{"formula": "AlInPAs", "sg": "R3m, No. 160", "case": "+2% biaxial strain parallel to (0001)", "xc": "GGA-PBEsol", "atomic volume [Å3/atom]": 24.7}
{"formula": "L10 FeNi", "sg": "P4/mmm", "xc": "EAM (force field)", "atomic volume [Å3/atom]": 11.3, "observed": "volume 11.49 Å³/atom (diffraction)"}
{"formula": "LiNbO3-type zinc metastannate", "xc": "rigid-ion Morse (force field)", "atomic volume [Å3/atom]": 11.0}
{"formula": "Mo3WS8", "sg": "Imm2, No. 44", "xc": "MACE-MPA-0+D3(BJ) (machine-learned potential)", "atomic volume [Å3/atom]": 17.9}
{"formula": "Ti3Zr2HfN6", "sg": "Cm, No. 8", "case": "-3% biaxial strain parallel to (001)", "xc": "MACE-MPA-0 (machine-learned potential)", "atomic volume [Å3/atom]": 10.5}
{"formula": "Ta3W4", "sg": "I4mm, No. 107", "xc": "MACE-MPA-0 (machine-learned potential)", "atomic volume [Å3/atom]": 17.3}
{"formula": "ZnCdC4N4S4", "sg": "I-4, No. 82", "case": "+2.4% biaxial strain parallel to (001)", "xc": "GGA-PBEsol", "atomic volume [Å3/atom]": 20.4}
{"formula": "Cd2TiGeO6", "sg": "R3", "case": "-1% biaxial strain in the (0001) plane", "xc": "GGA-PBE", "atomic volume [Å3/atom]": 11.9}
{"formula": "Pt3PdFe3", "sg": "R3", "xc": "EAM (force field)", "atomic volume [Å3/atom]": 13.1}
{"formula": "CuCo", "sg": "Pmm2, No. 25", "xc": "MACE-MPA-0 (machine-learned potential)", "atomic volume [Å3/atom]": 11.4}
{"formula": "NbMnSi2", "sg": "P21, No. 4", "case": "ε_[010] = +0.8%, uniaxial", "xc": "MACE-MPA-0 (machine-learned potential)", "atomic volume [Å3/atom]": 14.5}
{"formula": "B6N5Sb", "sg": "R32", "xc": "rVV10", "atomic volume [Å3/atom]": 11.8}